Simulation summary

crystal, space group, system, functional, remark, result, experimental value
Ga6AlPSb6, "Imm2, No. 44", -, DFT-PBEsol, -, theoretical bandgap energy 0.20 eV, -
fluorite AmO2, -, "+2.25% biaxial strain in the (001) plane, other dimensions held", DFT-PBEsol, -, net spin moment 1.67 μB per atom, -
BaMgAuSi2, "I-4m2, No. 119", -, r2SCAN-L, -, heat of formation -0.44 eV atom⁻¹, -
Al7P5As2, "R3m, No. 160", -, MACE-MPA-0 (machine-learned potential), -, G_Hill 41.11 GPa; Young's modulus (Voigt–Reuss–Hill average) 107.3 GPa; stiffness matrix element C11 156.4 GPa; stiffness matrix element C12 64.34 GPa; stiffness matrix element C13 53.88 GPa; stiffness matrix element C33 170.3 GPa, -
RbTaCl6, "R-3m, No. 166", -, DFT-HSE06, -, theoretical Eg (direct) 4.089 eV; directional harmonic mean hole mass ⟨1/mh*⟩⁻¹ 2.133 m_e, -
KU2Te6, Immm, +0.75% uniaxial strain along [001], DFT-r2SCAN, -, density of states within about 0.2 eV of the Fermi energy 0.403 states/eV per atom; spin polarisation in the vicinity of the Fermi level 75.94 %; largest atomic spin magnetic moment 2.331 Bohr magnetons; strain energy 0.133 meV atom⁻¹; uniaxial tensile stress (negative in compression) 0.216 GPa, -
Cu5Sn, "R32, No. 155", -, AM05, -, V/N 12.9 Å3/atom, -
AgCuHgSiS4, "I-4, No. 82", -, TASK, doubtful, directional harmonic mean hole mass ⟨1/mh*⟩⁻¹ 0.663 m_e, -
C7H8N2O2, "P-1, No. 2", -, r2SCAN+D3(BJ), -, V/N 9.2 Å3/atom, "volume 10.10 Å³/atom (223 K, diffraction)"
CaCuAs, "I41md, No. 109", -, DFT-r2SCAN, -, volumetric mass density 4.894 g/cm^3; mean NN distance 2.632 angstrom; lattice parameter a 4.114 angstrom; c lattice constant 14.32 angstrom; shortest distance between copper and a neighbouring atom 2.377 angstrom, -
CaFeNiSi2, "I-4m2, No. 119", -, DFT-r2SCAN, -, V/N 15.0 Å3/atom, -
Mn3N2, I4/mmm, "+2% biaxial strain in the (001) plane, other dimensions held", DFT-PBEsol, "not the ground state; doubtful: a control may not isolate what it is meant to, or may not be quite as described", density of states within about 0.2 eV of the Fermi energy 0.834 states/eV per atom; spin polarisation in the vicinity of the Fermi level -19.41 %; largest atomic spin magnetic moment 2.693 Bohr magnetons; MCA energy (positive for easy-axis anisotropy) -0.241 meV atom⁻¹; E_MCA/V (easy axis positive) -4.006 MJ/m³; orbital magnetic moment of the most magnetic element -0.005 Bohr magnetons, "unstrained Mn3N2 (I4/mmm): ordered moment 3.4 μB (for Mn, 11 K, neutron powder diffraction)"
BaSrCuAsO, "Pm, No. 6", Pm order with 57% unlike pairs, r2SCAN+D4, -, V/N 22.7 Å3/atom, -
In4NPAs2, "P3m1, No. 156", -, r2SCAN+D3(BJ), -, density of states within about 0.2 eV of the Fermi energy 0.080 states/eV per atom, -
Sr3Bi2Se6, "R-3m, No. 166", -, DFT (LDA), doubtful: it includes the strain energy of another functional's geometry, heat of formation -1.37 eV atom⁻¹, -
YPt2Ge2, "P4/nmm, No. 129", at 12 GPa, WC, -, density of states within about 0.2 eV of the Fermi energy 0.408 states/eV per atom, -
CdSiP2, "I-42d, No. 122", -0.8% uniaxial strain along [110], vdW-DF-cx, -, electron band mass 0.34 m_e, -
Nb2Ru7Co3, Pm, -, DFT-r2SCAN, -, net spin moment 0.32 μB per atom, -
Fe3B, Pnma, -, DFT-PBEsol, -, lattice parameter a 5.245 angstrom; b-axis length 6.522 angstrom; c lattice constant 4.320 angstrom; volumetric mass density 8.016 g/cm^3; mean NN distance 2.044 angstrom; shortest center-to-vertex distance in the B coordination polyhedron 2.031 angstrom, "a = 5.43, b = 6.66, c = 4.45 Å (polycrystal, X-ray and electron diffraction, on the paper's own axes); Fe3B (tetragonal, I-4): density 7.3 g/cm³"
C6H16ClN, P31c, at 0.5 GPa, CHGNet 0.3.0+D3(BJ) (machine-learned potential), -, V/N 7.6 Å3/atom, "C6H16ClN (P31c) at ambient pressure: volume 8.60 Å³/atom (120 K, diffraction)"
W2ReS4Se2, Cm, at 4 GPa, vdW-DF2, -, V/N 19.8 Å3/atom, -
CoCu3Al, "I4mm, No. 107", -, DFT-PBEsol, doubtful: the cell is unstable against strain in DFT, stiffness matrix element C11 152.6 GPa; stiffness matrix element C12 182.3 GPa; stiffness matrix element C13 142.5 GPa; stiffness matrix element C33 192.0 GPa; stiffness matrix element C44 119.4 GPa, -
rock-salt NbC, "Fm-3m, No. 225", +3.38% shear strain between [110] and [001], DFT-PBEsol, -, strain energy 6.635 meV atom⁻¹; shear stress τ 5.920 GPa, -
ScPb2TaO6, "P4/mmm, No. 123", on the lattice of ScPb2VO6, DFT-r2SCAN, -, mean NN distance 2.106 angstrom; average of the 6 shortest interatomic distances from the Ta site 1.973 angstrom, -
Sr3V2O8, C2/m, -, MACE-MPA-0 (machine-learned potential), -, V/N 14.7 Å3/atom, Sr3V2O8 (R-3m): volume 14.10 Å³/atom (diffraction)
ordered In0.5Ga0.5S0.5Se0.5, "R3m, No. 160", +1.6% biaxial strain in the (0001) plane, DFT (LDA), -, V/N 24.6 Å3/atom, -
Ca3CuN2O, "P4/mmm, No. 123", -, DFT (LDA), -, V/N 14.1 Å3/atom, -
Sc4AuAg2Al, R-3m, -, DFT-HSE06, without LO-TO splitting, maximum zone-center phonon frequency (no LO-TO splitting) 278 1/cm, -
In4Al3P2As5, "R3m, No. 160", -, PET-MAD-S 1.6 (machine-learned potential), without LO-TO splitting, maximum zone-center phonon frequency (no LO-TO splitting) 426 1/cm, -
ordered InGaS0.5Te2.5, "Cm, No. 8", -, DFT-HSE06, -, lattice parameter a 14.12 angstrom; b-axis length 4.201 angstrom; c lattice constant 12.26 angstrom; volumetric mass density 5.220 g/cm^3; mean NN distance 2.599 angstrom; lattice angle β of the conventional cell 114.6 deg, -
Cu3Ag2Zn, "Cmmm, No. 65", -, MACE-MPA-0 (machine-learned potential), doubtful: it relaxed to a cell whose proportions differ from the given one's by over 8%, bulk elastic modulus 105 GPa, -
TaWMoS6, Cm, -1% biaxial strain in the (001) plane, DFT (LDA), -, density of states within about 0.2 eV of the Fermi energy 0.310 states/eV per atom, -